First-principles data

We ran SevenNet-0 (machine-learned potential) on CoMgO2 (P3m1, no. 156) and found that its bulk modulus is 118 GPa.
When Mn3IrF12 (Im-3m, no. 229) is calculated with PBE+U, the formation enthalpy is -2.5 eV/atom.
We ran DFT (LDA) on LiSi2N3 (Cmc21, no. 36) (+3.38% [100]/[001] shear strain) (remark: without LO-TO splitting) and found that its top zone-centre optical mode is 1070 cm^-1.
We ran MACE-MPA-0 (machine-learned potential) on antiperovskite ZnCNi3 (+1% biaxial strain parallel to (001)) and found that its mean atomic volume is 11 Å^3/atom.
When GaIn2P3 (Imm2, no. 44) (uniaxial strain ∥ [100]: -0.75%) is calculated with PBE+D3, the hole eff. mass (directional harmonic avg.) is 0.135 m0, the strain energy is 0.518 meV per atom and the uniaxial stress (+ tensile, − compressive) is -0.729 GPa.
We ran DFT-PBEsol on Ni2ZnO4 spinel and found that its magnetization M is 0.3 μ_B/atom.
We ran DFT-r2SCAN on Pd3Au3Sn2 (Pmm2) (at 4 GPa) and found that its density of states within about 0.2 eV of the Fermi energy is 0.354 states/eV per atom.
We ran PBE0@PBE on In2SeS (R3m) and found that its theoretical band-gap energy is 1.6 eV.
When ordered MnTe0.75Se0.25 (R-3m, no. 166) (uniaxial strain ∥ [0001]: -0.75%) is calculated with DFT-PBEsol, the a-axis length is 7.912 Å, the length of lattice vector c is 9.572 Å, the crystallographic density Dx is 6.543 g/cm3, the nearest-neighbor distance averaged over all atoms is 2.786 Å, the shortest Te nearest-neighbour distance is 2.786 Å and the d_max from Te to its first coordination shell is 2.786 Å.
When Ta3HfSi2Ge2 (Pm, no. 6) is calculated with optB86b-vdW, the theoretical band-gap energy is 0.0 eV.
We ran MS2 on SnO2 (P3221, no. 154) (remark: doubtful: it includes the strain energy of another functional's geometry) and found that its formation enthalpy is -1.5 eV/atom. As measured, SnO2 (tetragonal, P42/mnm) has a formation enthalpy of -577.63 kJ/mol (298 K).
When InCuLa2 (P4/mmm, no. 123) is calculated with DFT-PBE, the density of states within about 0.2 eV of the Fermi energy is 1.155 states/eV per atom and the average electron speed at the Fermi level is 2.556 10⁵ m/s.
When Ag2SiO3 (Pmmn) is calculated with PBE+D3(BJ) (remark: doubtful), the density of states within about 0.4 eV of the Fermi energy is 0.063 states/eV per atom.
We ran PET-OMat-S (machine-learned potential) on Ag5MgP (P4/mmm, no. 123) (remark: without LO-TO splitting) and found that its top zone-centre optical mode is 211 cm^-1.
When Al2GaSc3N6 (Amm2, no. 38) (-2.4% biaxial strain parallel to (100)) is calculated with DFT-PBEsol, the effective mass of electrons is 0.60 m0.
We ran DFT (LDA) on TiS2 (P63/mmc) and found that its bulk modulus is 58 GPa. In experiments on TiS2 (P-3m1), the bulk modulus is 45.9 GPa (by x-ray diffraction under pressure).